Experiment gives unstrained YN (Fm-3m) a volume of 14.65 Å³/atom (diffraction). Within optB88-vdW, B1 YN (-1.5% uniaxial strain along [001]) is found to have a cell volume per atom of 14.5 Å³/atom.

YSc2S3 (P-3m1) was studied in WC, where its compression modulus equals 110 GPa.

Sr2ThLi2S5 (C2/m) was studied in r2SCAN+D4, where its cell volume per atom equals 23.1 Å³/atom.

Within r2SCAN+D4, tetragonal CdGa₂O₄ (P4̄2m, #111) (remark: doubtful) is found to have a hole eff. mass (directional harmonic avg.) of 0.846 m_e.

tetragonal NaLiSe (P4/nmm, #129) was studied in DFT-PBEsol, where its compression modulus equals 32 GPa.

hexagonal LaFCl₂ (P6₃/mmc, #194) was studied in PET-MAD-S 1.6+D3(BJ) (machine-learned potential), where its ΔHf equals -3.39 eV atom⁻¹.

Within MACE-MPA-0 (machine-learned potential), MoN (P63/mmc) (+1% uniaxial strain along [0001], other dimensions held) is found to have a strain energy Es of 2.638 meV/atom and a uniaxial stress (tension positive) of 8.387 GPa.

Within DFT-PBEsol, monoclinic Nb₁₀CoRh (C2/m, #12) is found to have a DOS within ~0.4 eV of EF of 0.915 states/eV per atom, a GH of 61.37 GPa, a Young's modulus (Voigt–Reuss–Hill average) of 166.9 GPa, a highest zone-center phonon frequency of the computed cell of 254.0 cm^-1, a Poisson's ratio (Voigt–Reuss–Hill average) of 0.360 and a polycrystalline longitudinal sound velocity of 5.533 km s⁻¹.

cubic MgTi₂O₄ (Fd3̄m, #227) (+1% uniaxial strain along [001]) was studied in DFT-HSE06, where its calculated energy gap equals 0.00 eV.

triclinic Ga₆N₂P₂BiSb (P1, #1) was studied in DFT-PBEsol, where its crystallographic density Dx equals 6.036 g/cm³, its average nearest-neighbor distance equals 2.159 Å, its a-axis lattice constant equals 6.577 Å, its unit-cell parameter b equals 6.579 Å, its lattice parameter c equals 6.589 Å and its mean separation ⟨d⟩ between antimony and its 4 closest neighbors equals 2.632 Å.

In experiments on unstrained SnO2 (rutile, P42/mnm), the band gap is 3.59 eV. tetragonal rutile SnO₂ (+1.2% biaxial strain in the (110) plane) was studied in DFT-PBEsol, where its calculated minimum vertical band gap equals 0.605 eV.

Measurements on MgGeO3 (R-3) find a volume of 9.67 Å³/atom (diffraction). Within rigid-ion Morse (force field), ilmenite-type MgGeO₃ is found to have a cell volume per atom of 9.9 Å³/atom.

K2Be2PAs (P-6m2) was studied in DFT-PBEsol (remark: doubtful), where its total (electronic + ionic) dielectric constant equals 9.8.

Within DFT-r2SCAN, tetragonal TiTaCu (P4/nmm, #129) is found to have a min. optical phonon freq. at Γ (imag. as negative) of 101.8 cm^-1.

orthorhombic MgScAlO₄ (Imma, #74) was studied in MACE-MPA-0 (machine-learned potential), where its min. optical phonon freq. at Γ (imag. as negative) equals 148.3 cm^-1.

Within DFT-PBEsol, orthorhombic GaIn₄P₂As₃ (Imm2, #44) (+2% biaxial strain in the (001) plane) is found to have a strain energy Es of 5.207 meV/atom and an average in-plane normal stress (+ tensile, − compressive) of 1.563 GPa.

LaIrAl5 (P4/mmm) was studied in r2SCAN+SOC, where its cell volume per atom equals 19.3 Å³/atom.

hexagonal Si₃C (P6₃mc, #186) was studied in DFT-PBEsol, where its ΔHf equals 0.27 eV atom⁻¹.

Within DFT-PBEsol, cubic TaAlCo₄ (F4̄3m, #216) (on the lattice of TaNiCo4) (remark: without LO-TO splitting) is found to have a highest Γ-point phonon frequency of 437 cm^-1.

In experiments on unstrained CuInSe2 (I-42d), the highest zone-centre phonon is 212 cm⁻¹ (unpolarised far-infrared reflectivity). alpha-CuInSe₂ (+2.4% biaxial strain in the (110) plane, other dimensions held) was studied in DFT-r2SCAN (remark: without LO-TO splitting), where its highest Γ-point phonon frequency equals 196 cm^-1.

Within DFT-r2SCAN, rhombohedral Ag₃AuO₂ (R3̄m, #166) is found to have an average electron effective mass of 1.10 m_e.

orthorhombic Cu₂In₄BiSbTe₄ (C222, #21) was studied in DFT-r2SCAN, where its a-axis lattice constant equals 6.407 Å, its unit-cell parameter b equals 19.00 Å, its lattice parameter c equals 6.408 Å, its crystallographic density Dx equals 6.078 g/cm³ and its average nearest-neighbor distance equals 2.719 Å.

Within DFT-PBEsol, monoclinic Sr₂SnS₄ (P2₁/m, #11) (remark: without LO-TO splitting) is found to have a highest Γ-point phonon frequency of 376 cm^-1.

monoclinic As₂Te₅ (C2/m, #12) was studied in optB86b-vdW (remark: doubtful: it includes the strain energy of another functional's geometry), where its ΔHf equals 0.07 eV atom⁻¹.